At the HSEsol level, a sheet of CoBr2 (two layers, parallel, Br over Br) shows a net magnetic moment μ of 1.00 Bohr magnetons per atom.

At the DFT (PBE) level, IrNi3 (R-3m) shows a net magnetic moment μ of 0.59 Bohr magnetons per atom.

According to DFT (PBE), CoPd (P-3m1) (periodic 3/3 multilayer) has a net magnetic moment μ of 1.03 Bohr magnetons per atom. When CoPd (alloy, Fm-3m) is measured, the saturation moment per atom is 1.165 μB (magnetic induction).

At the PW91 level, MnFeW2Si4 (Pmm2) (periodic 1/1 multilayer) shows a net magnetic moment μ of 0.21 Bohr magnetons per atom.